Ta in Im-3m (at 2 GPa) was studied in DFT-PBE, where its D(E) averaged from about 0.2 eV below to about 0.2 eV above EF equals 1.337 states/eV per atom, its avg. Fermi velocity vF equals 5.944 10⁵ m/s, its Voigt–Reuss–Hill shear modulus equals 70.57 GPa, its modulus of elasticity (Hill average) equals 189.9 GPa, its elastic modulus C11 equals 282.4 GPa and its elastic modulus C12 equals 165.8 GPa. When Ta (bcc, Im-3m) at ambient pressure is measured, the shear modulus is 69.2 GPa (polycrystal, 298 K), the Young's modulus is 186.2 GPa, the C11 is 267 GPa and the C12 is 161 GPa (single crystal, 298 K). cubic cadmium(II) sulfide in F-43m, no. 216 (P = 4 GPa) was studied in HSE06@PBE, where its calculated direct gap Eg,dir equals 2.166 eV. In experiments on CdS (β, zincblende, F-43m) at ambient pressure, the band gap is 2.5 eV. Within SevenNet-0 (machine-learned potential), AlB₃N₄ in P-43m, no. 215 (uniaxial [111] strain of +4.5%) is found to have a volume of 7.3 A^3/atom. boron thiophosphate (BPS₄) in I222, no. 23 (biaxial ε∥ = +1.2%, (001) plane) was studied in PBEsol+D3, where its lowest optical phonon frequency at Γ (imaginary shown as negative) equals 93.59 cm-1. Mg₄CuAs₃ in P-6m2, no. 187 (P = 4 GPa) was studied in DFT-PBEsol, where its D(E) averaged from about 0.2 eV below to about 0.2 eV above EF equals 0.251 states/eV per atom. Within DFT-PBE, ordered CdS₀.₁₂₅Se₀.₈₇₅ in Pm, no. 6 (shear strain of +3% between the [100] and [010] directions) is found to have a hole eff. mass (directional harmonic avg.) of 0.221 m0. A 2D form of V₂Ta₂Se₃STe₄ was studied in DFT-PBE, where its total magnetic moment per atom equals 0.31 μ_B/atom. FeTi₃Be₂C in Fd-3m, no. 227 was studied in DFT-PBE, where its E_f equals -0.39 eV/atom. Within DFT (LDA), FeMnGe₂ in P6/mmm, no. 191 (biaxial ε∥ = +0.5%, (0001) plane) is found to have a total magnetic moment per atom of 0.66 μ_B/atom. Ga₄Sb₃Bi in P-4m2, no. 115 was studied in SevenNet-l3i5 (machine-learned potential), where its Voigt–Reuss–Hill shear modulus equals 16.03 GPa, its modulus of elasticity (Hill average) equals 39.44 GPa, its elastic modulus C11 equals 46.03 GPa, its elastic modulus C12 equals 9.21 GPa, its elastic modulus C13 equals 16.94 GPa and its elastic modulus C33 equals 41.42 GPa. NiAlNb₂ in Pmm2, no. 25 (P = 8 GPa) was studied in DFT-PBEsol, where its lattice parameter a equals 2.743 angstrom, its unit-cell parameter b equals 4.442 angstrom, its length of lattice vector c equals 4.752 angstrom, its ρ_calc equals 7.785 g/cm3 and its average nearest-neighbour interatomic distance equals 2.668 angstrom. CdI2-type magnesium dichloride was studied in PET-OMat-S+D3(BJ) (machine-learned potential) (remark: without LO-TO splitting), where its ω_max(Γ) equals 348 cm-1. Within DFT-PBE, AlGa₂Fe₉ in I4/mmm, no. 139 is found to have a D(E) averaged from about 0.4 eV below to about 0.4 eV above EF of 0.913 states/eV per atom, a spin polarization around the Fermi energy of -39.20 % and a largest local magnetic moment (spin contribution) of 2.418 μ_B. fluorite-type platinum dialuminide was studied in DFT (LDA), where its volume equals 16.8 A^3/atom. Measurements on it find a volume of 17.20 Å³/atom (diffraction). Ti₂ScKO₆ in Pmm2, no. 25 was studied in hybrid DFT (HSE06), where its calculated direct gap Eg,dir equals 4.847 eV. Zr₃HfS₂Se₆ in Pm, no. 6 (uniaxial [010] strain of -3%) was studied in PBE+D3(BJ), where its lattice parameter a equals 6.446 angstrom, its unit-cell parameter b equals 3.596 angstrom, its length of lattice vector c equals 12.03 angstrom, its ρ_calc equals 5.895 g/cm3, its average nearest-neighbour interatomic distance equals 2.604 angstrom and its minimum first-shell coordination distance d_min of Hf equals 2.521 angstrom. MgZn3O4 in Cm was studied in DFT-PBE, where its E_f equals -1.71 eV/atom. SiO2 in P6422 (-0.8% biaxial strain in the (0001) plane) was studied in r2SCAN+rVV10 (remark: doubtful), where its hole eff. mass (directional harmonic avg.) equals 2.357 m0. Within GFN1-xTB (tight binding), ordered PbS₀.₂₅Se₀.₇₅ in R-3m, no. 166 (uniaxial [11-20] strain of -1%) is found to have a volume of 25.2 A^3/atom. ordered MoSi₀.₅Ge₁.₅ in Amm2, no. 38 was studied in DFT-PBE, where its D(E) averaged from about 0.2 eV below to about 0.2 eV above EF equals 0.192 states/eV per atom. Within HSE03, ZrPbO₂Se in P4/mmm, no. 123 (P = 7.5 GPa) is found to have a calculated direct gap Eg,dir of 1.277 eV. Within DFT (LDA), HfSnWSe₆ in P3m1, no. 156 is found to have a D(E) averaged from about 0.2 eV below to about 0.2 eV above EF of 0.224 states/eV per atom. Fe13Ge3 in Pm-3m was studied in DFT-PBEsol, where its D(E) averaged from about 0.4 eV below to about 0.4 eV above EF equals 0.904 states/eV per atom, its spin polarization around the Fermi energy equals -6.58 % and its largest local magnetic moment (spin contribution) equals 2.431 μ_B. rock-salt calcium sulphide was studied in DFT (r2SCAN), where its lattice parameter a equals 5.704 angstrom, its ρ_calc equals 2.582 g/cm3, its average nearest-neighbour interatomic distance equals 2.852 angstrom, its minimum first-shell coordination distance d_min of Ca equals 2.852 angstrom and its maximum first-shell bond length around calcium equals 2.852 angstrom. In experiments on CaS (Fm-3m), a = 5.695 Å (powder, 298 K) and the density is 2.56 g/cm³ (oldhamite).